Calculated properties

When monoclinic ScAlGa$_2$N$_4$ (Pm) (sheared by +3.6% between the [001] and [100] axes) is calculated with GW (G0W0 from PBE), the computed electronic band gap is 3.82 eV.
As measured, LaScO3 (perovskite, Pnma) has a density of 5.786 g/cm³ (from unit-cell volume). We ran PBEsol on LaScO3 (I4/mcm) and found that its unit-cell edge length a is 5.655 Å, its length of lattice vector c is 8.108 Å, its theoretical density is 5.941 g/cc, its average nearest-neighbor distance is 2.138 Å and its minimum distance from Sc to any other atom is 2.027 Å.
Experiment gives BN (hexagonal (layered), P63/mmc) a smallest direct gap of 6.42 eV (film, 300 K, photocurrent excitation spectroscopy). We ran GW (G0W0 from PBEsol) on BN (P63/mmc) (started as NiAs type) and found that its computed E$_g$^dir is 5.983 eV.
We ran PBEsol on Mg2AsO5 (Pnnm) (-1% uniaxial strain along [010]) and found that its energy relative to the unstrained structure is 0.417 meV/atom and its uniaxial tensile stress (negative in compression) is -0.739 GPa.
We ran PBE on hexagonal CoSe (P6$_3$/mmc) (under uniaxial strain of -3.6% in the [0001] direction) and found that its computed electronic band gap is 0.00 eV.
We ran revPBE on tetragonal VRu$_5$Co$_4$ (P4/mmm) and found that its net magnetic moment μ is 0.73 μB per atom.
We ran r2SCAN+rVV10 on Ge4S6TeSe (Pm) and found that its mean density of states in a window of roughly ±0.4 eV centred on E$_F$ is 0.175 states/eV per atom.
We ran HSE06 on trigonal ordered Sc$_{0.5}$Al$_{0.5}$N (P3m1) and found that its computed electronic band gap is 4.39 eV.
We ran LDA on RuSi (Fm-3m) (remark: doubtful) and found that its mean density of states in a window of roughly ±0.2 eV centred on E$_F$ is 0.329 states/eV per atom.
When rhombohedral PtPd$_3$Si$_4$ (R3) is calculated with PBEsol, the mean density of states in a window of roughly ±0.2 eV centred on E$_F$ is 0.365 states/eV per atom.
We ran r2SCAN on Os (P63/mmc) (+3% biaxial strain in the (11-20) plane) and found that its mean density of states in a window of roughly ±0.2 eV centred on E$_F$ is 0.630 states/eV per atom, its average v$_F$ is 7.650 10⁵ m/s, its energy relative to the unstrained structure is 68.84 meV/atom and its direction-averaged in-plane stress σ$_{ip}$ (positive for tension) is 24.74 GPa.
When cubic Na$_3$TaS$_4$ (P$\bar{4}$3m) is calculated with SevenNet-l3i5 (machine-learned potential), the volume per atom is 41.2 Å3/atom.